Computed values

| Compound | Space group | Functional | Remark | Formation energy [eV/atom] | experiment |
|---|---|---|---|---|---|
| orthorhombic Ga3PAsSb | C222 | GGA-PBEsol | - | -0.24 | - |
| SrZn2Al2 | I4/mmm | SevenNet-0 (machine-learned potential) | - | -0.31 | - |
| rhombohedral NbLu2NaO6 | R3 | HSE | - | -3.11 | - |
| Y3Ru2Zn | P4/mmm | LDA | doubtful: it includes the strain energy of another functional's geometry | -0.33 | - |
| orthorhombic Al4YZn | Immm | rVV10 | doubtful: it includes the strain energy of another functional's geometry | -0.20 | - |
| ZrPt2 | I4/mmm | MS-B86bl | - | -1.01 | - |
| rhombohedral lithium aluminate | R-3m | SOGGA | - | -2.52 | LiAlO2 (P41212): formation enthalpy -1190 kJ/mol, or -3.08 eV/atom (298 K, Kubaschewski's thermochemical tables) |
| monoclinic Ti2HfScN4 | P2/m | r²SCAN | - | -2.00 | - |
| orthorhombic PtRuMoTa | Ama2 | SG4 | - | -0.18 | - |
| AlBP2 | Pmn21 | RPA@r²SCAN | - | -0.41 | - |
| monoclinic Al2GaInSbAs3 | Cm | GGA-PBEsol | - | -0.25 | - |
| trigonal TiSnS2Se2 | P3m1 | rVV10 | - | -0.79 | - |
| tetragonal In2Pt3Ti | P4/mmm | MACE-MPA-0 (machine-learned potential) | doubtful: it relaxed to a cell whose proportions differ from the given one's by over 8% | -0.60 | - |
| SrRuZnH6 | R3m | WC | - | -0.32 | - |
| tetragonal Zn3Au2Nb | P4/mmm | PET-OMat-S (machine-learned potential) | - | -0.18 | - |
| Co4HfZrGe4 | Cmmm | PET-OMat-S (machine-learned potential) | - | -0.44 | - |
| tetragonal Ga2IrRu | P4/mmm | GAM | - | -0.71 | - |
| tetragonal Ru2LaAsP | I4mm | MS1 | - | -0.92 | - |
| monoclinic Pb2Si2CGe3 | Cm | HSE | - | 0.46 | - |
| orthorhombic SnGaCa2 | Amm2 | HSE | doubtful: it includes the strain energy of another functional's geometry | -0.62 | - |
| triclinic AlInCuLiTe3S | P1 | HSE | - | -0.71 | - |
| tetragonal TaKN2 | I-42d | GGA-PBEsol | - | -0.96 | - |
| tetragonal Ga2AgAsSe2 | I-4m2 | LDA | - | -0.34 | - |
| trigonal W3Ta2TiN6 | P3m1 | WC | doubtful: it includes the strain energy of another functional's geometry | -1.11 | - |